First-principles data

Task: estimate the CHGNet 0.3.0 (machine-learned potential) result for Ti5Nb5Ge6 [Amm2] (+3.6% uniaxial deformation along [100], cell otherwise fixed).
Answer: total energy per atom referenced to zero strain 10.99 meV/atom and σ (uniaxial, tension positive) 5.540 GPa

Q: What does r2SCAN give for SiTi [Fm-3m]?
A: The DOS at the Fermi level is 0.225 states/eV per atom and the mean carrier speed at the Fermi energy is 3.482 10⁵ m/s.

Task: estimate the PBEsol result for CsCl-type YZn.
Answer: density of states within about 0.2 eV of the Fermi energy 1.135 states/eV per atom and mean carrier speed at the Fermi energy 2.933 10⁵ m/s

Q: What does rev-vdW-DF2 give for HfPtS2Se2 [P-3m1]?
A: The calculated direct band gap is 0.946 eV.

Q: What does r2SCAN0 give for ordered Ge0.25Si0.75O2 [P2/m] (cell parameters taken from SnSi3O8)?
A: The calculated band gap E_g is 5.7 eV.

Q: What does PBE+U give for Gd5V2B7 [Cmmm]?
A: The average volume per atom is 17 Å^3/atom.

Q: What does r2SCAN give for ZnCdW2O8 [P2]?
A: The shortest W–X distance (X in the first shell) is 1.792 Å and the longest W bond length in the first coordination shell is 2.102 Å.

Q: What does PBE give for InGa2BAs4 [P3m1]?
A: The enthalpy of formation is 0.0 eV atom⁻¹.

Task: estimate the MACE-MPA-0 (machine-learned potential) result for V3B4 [Immm] (+0.8% biaxial strain in the (001) plane).
Answer: average volume per atom 9 Å^3/atom
Experimentally, unstrained V3B4 (Immm) has a volume of 8.62 Å³/atom (295 K, diffraction).

Task: estimate the PET-MAD-S 1.6 (machine-learned potential) result for RbC8 [P6/mmm] (+2% biaxial strain in the (0001) plane, other dimensions held).
Answer: total energy per atom referenced to zero strain 17.31 meV/atom and mean biaxial stress (tension positive) 10.00 GPa

Q: What does PBE give for Al2NP [R3m] (under biaxial strain of +1.5% in the (0001) plane)?
A: The frequency of the lowest Γ-point optical mode (negative values denote imaginary frequencies) is 151.9 cm^-1.

Q: What does PBEsol give for ordered InP0.5Sb0.5 [P-4m2]?
A: The average volume per atom is 30 Å^3/atom.